Calculated properties

Calculations on substitutional tungsten on the scandium site (next to 8 Sc and 4 Y) in Sc<sub>3</sub>Y<sub>2</sub> (I4/mmm, tetragonal) (1 out of 15) with PBEsol yield a lattice parameter a of 3.347 Å, a unit cell dimension c of 22.94 Å, a mean dopant–neighbour distance over the 12 closest atoms of 3.144 Å and a relative change in volume per atom of -2.588 %.
With r2SCAN, we obtain for substitutional lanthanum on the strontium site in Cu<sub>2</sub>Ca<sub>2</sub>Sr (P4/mbm, tetragonal) (1 out of 6) a lattice parameter a of 7.841 Å, a unit cell dimension c of 4.498 Å, a mean dopant–neighbour distance over the 4 closest atoms of 3.095 Å and a relative change in volume per atom of -1.114 %.
With r2SCAN, we obtain for substitutional zirconium on the tantalum site (site 1 of 2) in Ir<sub>3</sub>Ta (R-3m, rhombohedral) (1 out of 12) a lattice parameter a of 5.539 Å, a unit cell dimension c of 20.15 Å, a mean dopant–neighbour distance over the 12 closest atoms of 2.795 Å and a relative change in volume per atom of 0.388 %.
Calculations on substitutional aluminum on the phosphorus site in copper thiophosphate (Cu<sub>3</sub>PS<sub>4</sub>) (Pmn2<sub>1</sub>, orthorhombic) (1 out of 4) with r2SCAN yield a lattice parameter a of 7.236 Å, a b-axis lattice constant of 6.303 Å, a unit cell dimension c of 6.078 Å, a mean dopant–neighbour distance over the 4 closest atoms of 2.237 Å and a relative change in volume per atom of 1.268 %.
With HSE06, we obtain for Mg substituting for Pb in galena (PbS) (Fm-3m) (12.5% Mg) a lattice parameter a of 5.888 Å, a mean dopant–neighbour distance over the 6 closest atoms of 2.794 Å and a relative change in volume per atom of -3.984 %.
With r2SCAN, we obtain for substitutional gold on the palladium site (4-fold site) in ZnPd<sub>3</sub>Y<sub>2</sub>Si<sub>4</sub> (P-4m2, tetragonal) (1 out of 12) a lattice parameter a of 4.090 Å, a unit cell dimension c of 10.25 Å, a mean dopant–neighbour distance over the 4 closest atoms of 2.554 Å and a relative change in volume per atom of 0.555 %.
With r2SCAN, we obtain for substitutional iron on the magnesium site in La<sub>2</sub>MgN<sub>2</sub> (I4/mmm, tetragonal) (1 out of 5) a lattice parameter a of 3.782 Å, a unit cell dimension c of 13.33 Å, a mean dopant–neighbour distance over the 2 closest atoms of 1.889 Å and a relative change in volume per atom of -2.215 %.
Calculations on In6Ga2P3As5 (P1) with r2SCAN yield a lattice parameter a of 4.179 Å, a b-axis lattice constant of 7.247 Å and a unit cell dimension c of 14.53 Å.
Calculations on CdHg2SeTe2 (C2) with r2SCAN yield a lattice parameter a of 7.713 Å, a b-axis lattice constant of 4.756 Å and a unit cell dimension c of 10.32 Å.
With r2SCAN, we obtain for substitutional indium on the tin site (site 3 of 3) in Sn<sub>8</sub>Cu<sub>7</sub>Au (P2/m, monoclinic) (1 out of 16) a lattice parameter a of 5.083 Å, a b-axis lattice constant of 8.344 Å, a unit cell dimension c of 7.207 Å, a mean dopant–neighbour distance over the 6 closest atoms of 2.756 Å and a relative change in volume per atom of -0.239 %.
With r2SCAN, we obtain for Ga<sub>2</sub>BN<sub>3</sub> (Imm2, orthorhombic) a lattice parameter a of 2.959 Å, a b-axis lattice constant of 8.888 Å and a unit cell dimension c of 4.275 Å.
With r2SCAN, we obtain for substitutional lead on the copper site in GaCrCu<sub>2</sub>O<sub>4</sub> (C2/m, monoclinic) (1 out of 8) a lattice parameter a of 5.112 Å, a b-axis lattice constant of 2.973 Å, a unit cell dimension c of 11.75 Å, a mean dopant–neighbour distance over the 2 closest atoms of 2.227 Å and a relative change in volume per atom of 2.776 %.
Calculations on CoRhLa<sub>6</sub> (R-3, rhombohedral) with r2SCAN yield a lattice parameter a of 6.875 Å, a unit cell dimension c of 19.89 Å, a volumetric mass density of 6.089 g/cm³, a mean nearest-neighbour (NN) spacing of 2.782 Å and a closest atom–atom distance of 2.770 Å.
With PBEsol, we obtain for Si substituting for Ge in CaCoMnGe2 (I-4m2) (1 in 10) a lattice parameter a of 3.922 Å, a unit cell dimension c of 10.45 Å, a mean dopant–neighbour distance over the 5 closest atoms of 2.353 Å and a relative change in volume per atom of -0.702 %.
Calculations on C substituting for B in YIr4B4 (P42/n) (1 in 16) with r2SCAN yield a lattice parameter a of 7.625 Å, a unit cell dimension c of 3.937 Å, a mean shortest interatomic distance from the doping site of 1.808 Å and a relative change in volume per atom of -0.094 %.
Calculations on Nb<sub>2</sub>O<sub>2</sub>F<sub>3</sub> (C2/c, monoclinic) with r2SCAN yield a lattice parameter a of 13.00 Å, a b-axis lattice constant of 5.176 Å and a unit cell dimension c of 5.715 Å. Experiment gives it b = 5.161 Å (X-ray diffraction, on the paper's own axes).
Calculations on Cs2Li4AsSb (Pmm2) with r2SCAN yield a lattice parameter a of 4.652 Å, a b-axis lattice constant of 7.311 Å and a unit cell dimension c of 6.947 Å.
Calculations on InCoLa<sub>5</sub> (P4/mmm, tetragonal) with r2SCAN yield a lattice parameter a of 5.016 Å, a unit cell dimension c of 8.318 Å, a volumetric mass density of 6.889 g/cm³, a mean nearest-neighbour (NN) spacing of 3.132 Å and a mean In–neighbor distance (12 nearest neighbors) of 3.579 Å.
With r2SCAN, we obtain for Al<sub>12</sub>Mo (Im-3, cubic) a lattice parameter a of 7.535 Å. When it is measured, a = 7.573 Å (powder diffraction).
Calculations on AlIn<sub>2</sub>AsSb<sub>2</sub> (P3m1, trigonal) with PBEsol yield a lattice parameter a of 4.420 Å and a unit cell dimension c of 21.66 Å.
Calculations on Ag substituting for Mg in wolframite-type MgMoO4 (P2/c) (1 in 4) with r2SCAN yield a lattice parameter a of 4.737 Å, a b-axis lattice constant of 5.785 Å, a unit cell dimension c of 4.918 Å, a mean dopant–neighbour distance over the 6 closest atoms of 2.211 Å and a relative change in volume per atom of 3.419 %.
Calculations on an isolated sheet of Bi<sub>2</sub>O<sub>2</sub>BrI with r2SCAN yield a lattice parameter a of 3.960 Å and a height difference Δz between the highest and lowest atoms of 5.933 Å.
With r2SCAN, we obtain for Re substituting for Mn in La2CoMnO6 (R-3) (1 in 4) (remark: doubtful) a lattice parameter a of 5.542 Å, a unit cell dimension c of 13.34 Å, a mean dopant–neighbour distance over the 6 closest atoms of 1.972 Å and a relative change in volume per atom of 1.974 %.
With r2SCAN, we obtain for Y substituting for Hf (site 2 of 2) in Hf4GaGeC2 (P-6m2) (1 in 16) a lattice parameter a of 3.312 Å, a unit cell dimension c of 13.69 Å, a mean dopant–neighbour distance over the 3 closest atoms of 2.476 Å and a relative change in volume per atom of 1.529 %.
With r2SCAN, we obtain for BiCaBa<sub>2</sub>O<sub>6</sub> (R-3, rhombohedral) a lattice parameter a of 6.151 Å and a unit cell dimension c of 14.79 Å.
With r2SCAN, we obtain for substitutional selenium on the arsenic site (4-fold site) in Cu<sub>4</sub>AgCa<sub>2</sub>As<sub>3</sub> (C222, orthorhombic) (1 out of 9) a lattice parameter a of 5.849 Å, a b-axis lattice constant of 5.841 Å, a unit cell dimension c of 10.40 Å, a mean dopant–neighbour distance over the 4 closest atoms of 2.642 Å and a relative change in volume per atom of 0.804 %.
With r2SCAN, we obtain for La2Rh4InSn3 (P-4m2) a lattice parameter a of 4.490 Å and a unit cell dimension c of 10.83 Å.
With r2SCAN, we obtain for ZnCa<sub>4</sub>Ba (P4/mmm, tetragonal) a lattice parameter a of 3.838 Å, a unit cell dimension c of 16.12 Å, a volumetric mass density of 2.539 g/cm³, a mean nearest-neighbour (NN) spacing of 3.530 Å and a closest atom–atom distance of 3.223 Å.
Calculations on Pb substituting for Na in KNaTa2O6 (Fm-3m) (1 in 4) with r2SCAN yield a lattice parameter a of 7.962 Å, a mean dopant–neighbour distance over the 12 closest atoms of 2.803 Å and a relative change in volume per atom of 1.014 %.
With r2SCAN, we obtain for substitutional silver on the cadmium site in GaCdSbSe (R3m, rhombohedral) (doped with 14.3% silver) a lattice parameter a of 4.292 Å, a unit cell dimension c of 21.50 Å, a mean dopant–neighbour distance over the 4 closest atoms of 2.670 Å and a relative change in volume per atom of -0.919 %.
Calculations on Br substituting for I (site 2 of 3) in Ta3TeI7 (P63mc) (1 in 28) with r2SCAN+D3(BJ) yield a lattice parameter a of 7.614 Å, a unit cell dimension c of 14.03 Å, a mean dopant–neighbour distance over the 2 closest atoms of 2.564 Å and a relative change in volume per atom of -0.478 %.
With r2SCAN, we obtain for Al<sub>5</sub>Ge (Cmmm, orthorhombic) a lattice parameter a of 4.065 Å, a b-axis lattice constant of 12.18 Å and a unit cell dimension c of 3.940 Å.